Computed values

BaAsF in #63, valence-band holes by r2SCAN with spin–orbit coupling (remark: The undoped crystal's own electrons and holes change the coefficient by 10 μV/K or more up to 10²⁰ per cm³ at 300 K, up to 10²¹ at 600 K and up to 10²¹ at 900 K, and the second set's often at heavier doping and lower temperature too. Those values, of which some even have their sign reversed, hang on the overlap, and on giving electrons and holes the same relaxation time. r2SCAN can close a real gap. HSE06 gives these bands no gap) → Seebeck coefficient at 600 K (doping 1e+18 per cm³) 0 μV/K, Seebeck coefficient at 600 K (doping 1e+19 per cm³) 0 μV/K, Seebeck coefficient at 600 K (doping 1e+20 per cm³) 0 μV/K, Seebeck coefficient at 600 K (doping 1e+21 per cm³) -1 μV/K
AgAsTeO6 in #163 by DFT (r2SCAN) → highest phonon frequency 720 cm-1, mean phonon frequency 391 cm-1, Debye temperature of the mean phonon frequency 751 K, widest phonon gap 54 cm-1, zero point energy 72.8 meV/atom, isochoric specific heat at 298 K 0.400 J/(g K)
BaAg2S2 in #164 by DFT (r2SCAN) → vibrational free energy (50 K) 21 meV/atom, vibrational free energy (100 K) 14 meV/atom, vibrational free energy (200 K) -14 meV/atom, vibrational free energy (298 K) -54 meV/atom, vibrational free energy (600 K) -219 meV/atom, vibrational free energy (1000 K) -497 meV/atom
Na4MgSi2Se6 in #5 by DFT (r2SCAN) (remark: signs depend on the cell's orientation) → electrons' part of the Pockels coefficient (r22) 0.49 pm/V, electrons' part of the Pockels coefficient (r61) -0.02 pm/V, electrons' part of the Pockels coefficient (r32) -0.31 pm/V, electrons' part of the Pockels coefficient (r41) -0.02 pm/V, electrons' part of the Pockels coefficient (r52) -0.03 pm/V, electrons' part of the Pockels coefficient (r43) -0.28 pm/V
PbTi3O7 in P21/m, holes by r2SCAN with spin–orbit coupling → highest power factor over relaxation time (300 K) 11 ×10¹⁰ W/(m K² s), highest power factor over relaxation time (600 K) 20 ×10¹⁰ W/(m K² s), highest power factor over relaxation time (900 K) 24 ×10¹⁰ W/(m K² s)
L12 Cu3Al by DFT (r2SCAN) → mean linear thermal expansion (1000 K) 15.7 ppm/K
berthierite (FeSb2S4) in #62, 300 K by DFT (r2SCAN) → median speed (heat carriers along the best direction) 1.5 km/s, median lifetime (heat carriers along the best direction) 5.4 ps
Ca4DyO(BO3)3 in #8 by DFT (r2SCAN) (remark: signs depend on the cell's orientation) → second-harmonic coefficient (d12) 1.79 pm/V, second-harmonic coefficient (d32) 1.15 pm/V, second-harmonic coefficient (d13) -0.91 pm/V, second-harmonic coefficient (d33) -0.67 pm/V, second-harmonic coefficient (d11) -0.64 pm/V, second-harmonic coefficient (d31) -0.56 pm/V
AlB2 in P6/mmm by DFT (r2SCAN) → mean on site force constant (Al) 119 N/m, mean on site force constant (B) 289 N/m
orthorhombic CaHfO3 in Pnma by DFT (r2SCAN) → static dielectric constant 30
Cr3Se3S in #8 by DFT (r2SCAN) → mean phonon frequency (Cr) 200 cm-1, mean phonon frequency (Se) 150 cm-1, mean phonon frequency (S) 251 cm-1
Ag3SnP7 in P21/m, at 300 K by DFT (r2SCAN) → lattice thermal conductivity 2.9 W/(m K), isotopically pure lattice thermal conductivity 2.9 W/(m K), lattice thermal conductivity in 100 nm grains 1.6 W/(m K), lattice thermal diffusivity 1.6 mm²/s, isochoric heat capacity 1.81 MJ/(m³ K), heat capacity weighted anharmonic linewidth percent of frequency 1.6; vs experimental value: thermal conductivity 1.5 W/(m K) (polycrystal, 295 K, less the electrons' part, lattice part of the measured thermal conductivity)